First-principles data

B2 K1 Li11 O16 P6 (Imm2) | HSE06 | theoretical direct band gap: 1.18 eV
Hf2TiSiO8 (I-4) | HSE06 | theoretical direct band gap: 5.25 eV
potassium platinum hafnium sulfide K2Pt3HfS6 (R-3m) | optB86b-vdW | theoretical direct band gap: 1.30 eV
Ge1 Sn2 Te3 (P3m1) | HSE06 | theoretical direct band gap: 0.61 eV
Ga1 Si1 Te1 (R-3m) | HSE06 | theoretical direct band gap: 1.62 eV | theoretical band gap with SOC: 1.08 eV
strontium gallium antimonide Sr11GaSb9 (Iba2) | HSE06 | theoretical direct band gap: 1.46 eV
calcium tin nitride CaSnN2 (R-3m) | HSE06 | theoretical direct band gap: 2.83 eV; vs expt.: band gap = 2.3 eV (UV-vis diffuse reflectance)
monoclinic SmNbO4 | HSE06 (remark: 4f levels left out) | theoretical direct band gap: 5.35 eV | theoretical band gap with SOC: 5.24 eV; vs expt.: band gap = 4.95 eV (monoclinic fergusonite, powder, UV-vis diffuse reflectance)
Hf3 N5 Nb5 O15 Ti2 (P2_1) | HSE06 | theoretical direct band gap: 3.67 eV | theoretical band gap with SOC: 3.63 eV | mass density: 7.24 g/cm3 | energy relative to competing phases: 71 meV atom⁻¹
As1 Pt4 S7 (P2/m) | HSE06 | theoretical direct band gap: 1.47 eV
titanium sulfide TiS3 (P2_1/m) | HSE06 | theoretical direct band gap: 1.10 eV; vs expt.: band gap = 1.3 eV
C8 Mg1 Si8 (R-3m) | HSE06 | theoretical direct band gap: 3.69 eV
Ga3N2O2F11 (C2/m) | HSE06 | theoretical direct band gap: 5.29 eV
SiN2 (P-6m2) | r²SCAN | theoretical direct band gap: 2.43 eV
N1 O1 Ta1 (Pmn2_1) | HSE06 | theoretical direct band gap: 2.44 eV; vs expt.: N1 O1 Ta1 (C2/m): smallest direct gap = 2.59 eV (powder, optical)
Cr1 F1 O4 S1 (C2/c) | HSE06 | theoretical direct band gap: 4.69 eV | mass density: 3.39 g/cm3 | energy relative to competing phases: 1 meV atom⁻¹
Bi1 Ga2 K1 Na1 Sb7 (Pmn2_1) | HSE06 | theoretical direct band gap: 0.69 eV
S2 Se2 V1 W2 (P-1) | HSE06 | theoretical direct band gap: 0.76 eV
N2 O5 Zr4 (I4cm) | r²SCAN | theoretical direct band gap: 2.90 eV
tungsten oxide WO2 (Fm-3m) | HSE06 | theoretical direct band gap: 3.91 eV | mass density: 12.04 g/cm3 | energy relative to competing phases: 239 meV atom⁻¹; vs expt.: WO2 (P21/c): density = 11.05 g/cm³
Ge1 Sc1 Se3 (P-31m) | HSE06 | theoretical direct band gap: 1.68 eV
yttrium molybdenum oxide YMoO3 (Pnma) | r2SCAN+U | theoretical direct band gap: 3.16 eV
S3 Sb4 Se3 (P2_1/m) | HSE06 | theoretical direct band gap: 1.64 eV; vs expt.: S3 Sb4 Se3 (alloy, Pnma): band gap = 1.33 eV (nanostructure, optical absorption)
orthorhombic Bi2MoO6 | r2SCAN+U | theoretical direct band gap: 2.50 eV